First-principles data

r2SCAN+D4 gives CdCl2-type MgCl2 a frequency of the lowest Γ-point optical mode (negative values denote imaginary frequencies) of 163.4 cm⁻¹.

DFT-PBEsol predicts that Ge2STe (space group Cm, monoclinic) (-3% equibiaxial strain in (100)) has a length of lattice vector a of 7.338 Å, a b of 3.862 Å, a lattice parameter c of 6.596 Å, a mass per unit volume of 5.703 g cm⁻³, an average distance from each atom to its closest neighbor of 2.558 Å and a minimum distance from Ge to its nearest neighbors of 2.474 Å.

DFT-r2SCAN predicts that AlIn3N4 (space group Cm, monoclinic) (-0.75% equibiaxial strain in (010)) has a CBM effective mass of 0.11 mₑ.

DFT (LDA) predicts that NaAgCl2 (space group P-3m1) (-0.75% biaxial strain in the (0001) plane) has a hole eff. mass (directional harmonic avg.) of 1.216 mₑ, an energy relative to the unstrained structure of 0.130 meV/atom and an average in-plane stress (tensile positive) of -0.240 GPa.

DFT-PBE gives Ti4CdAlC2 (space group P-6m2, hexagonal) a length of lattice vector a of 3.082 Å, a lattice parameter c of 14.15 Å, a mass per unit volume of 5.062 g cm⁻³ and an average distance from each atom to its closest neighbor of 2.329 Å.

DFT-PBE predicts that Mg4InNbO8 (space group I-4, tetragonal) has an average volume per atom of 14.1 Å³ per atom.

DFT-PBEsol gives SiO2 (space group P6522, hexagonal) (uniaxially strained by +0.75% along [0001]) (remark: without LO-TO splitting) a highest-frequency Γ mode without LO–TO splitting of 1237 cm⁻¹. When unstrained SiO2 (P42/mnm) is measured, the highest zone-centre phonon is 966.2 cm⁻¹ (Raman).

PBE+U predicts that Ba3Mn2O6 (space group R-3c, rhombohedral) has an E_f of -2.61 eV/atom.

DFT-PBEsol gives ZrTi7N8 (space group C2/m, monoclinic) (under biaxial strain of +1% in the (001) plane, other dimensions fixed) an average distance from each atom to its closest neighbor of 2.102 Å, a minimum distance from Zr to its nearest neighbors of 2.197 Å and a maximum first-shell Zr–neighbour separation r_max of 2.200 Å.

PBE+D3(BJ) gives Al3PAsSb (space group Cm, monoclinic) a theoretical electronic band gap of 0.87 eV.

DFT-PBE predicts that Sc3Ni6Bi2Sb3 (space group Pmmn) has an average volume per atom of 18.2 Å³ per atom.

PBE0 predicts that HfZrSi2O8 (space group P2, monoclinic) has a theoretical smallest direct gap of 6.569 eV.

DFT-PBEsol predicts that NbSiC2 (space group P63mc, hexagonal) has a total DOS at the Fermi energy of 0.412 states/eV per atom, an isotropic shear modulus μ (Hill approximation) of 93.63 GPa, a VRH-averaged elastic modulus E of 243.1 GPa, an elastic modulus C11 of 372.5 GPa, an elastic modulus C12 of 117.8 GPa and an elastic modulus C13 of 123.1 GPa.

DFT-PBE predicts that Zr2SiGe (space group Pmmm) (on the lattice of Ti2SiGe) has a frequency of the lowest Γ-point optical mode (negative values denote imaginary frequencies) of 110.8 cm⁻¹.

DFT-PBEsol predicts that AgCrSeTe (space group R3m, rhombohedral) (+3% equibiaxial strain in (0001)) has an average DOS within approximately ±0.2 eV of the Fermi level of 0.480 states/eV per atom, an average Fermi velocity of 3.280 10⁵ m/s, an electron spin polarization in an energy window around E_F of 99.63 %, a maximum site-projected spin moment of 2.926 μB, an energy relative to the unstrained structure of 10.41 meV/atom and an average in-plane stress (tensile positive) of 2.181 GPa.

DFT-PBE predicts that CsO3Cl (space group Pmn21) (+4.5% biaxial strain in the (100) plane, other dimensions held) has an energy relative to the unstrained structure of 2.109 meV/atom and an average in-plane stress (tensile positive) of 0.444 GPa.